1. NaCl-type BaSe, biaxial ε<sub>∥</sub> = +2%, (001) plane: DFT (PBE) computed energy band gap 2.17 eV; vs experiment: unstrained BaSe (Fm-3m): band gap 3.7 eV
2. B1 NaF, +2% [111] uniaxial strain: HSE06@PBE computed energy band gap 8.36 eV; vs experiment: unstrained NaF (Fm-3m): band gap 11.5 eV (approximate)
3. antifluorite K<sub>2</sub>Te, biaxial ε<sub>∥</sub> = +1%, (001) plane: hybrid DFT (HSE06) computed energy band gap 2.86 eV
4. cubic Bi3 Sb1 Sc4 (No. 221): LAK computed energy band gap 0.00 eV
5. B1 SrS, -1.2% [111] uniaxial strain: GW (G0W0@PBE) computed energy band gap 3.83 eV; vs experiment: unstrained SrS (Fm-3m): band gap 4.1 eV (298 K)
6. fluorite-type SrCl2 (Fm-3m), +0.5% biaxial strain in the (110) plane: PBE0@PBE computed energy band gap 7.43 eV; vs experiment: unstrained SrCl2 (Fm-3m): band gap 7.5 eV (Cl K and L2)
7. graphite (C) (P63/mmc), -1.2% biaxial strain in the (0001) plane: DFT (PBEsol) computed energy band gap 0.00 eV; vs experiment: unstrained C (graphite, P63/mmc): band gap 0.0 eV (0 K)
8. B1 ZrN: DFT (r2SCAN) computed energy band gap 0.00 eV; vs experiment: band gap 0 eV (a metal, no gap)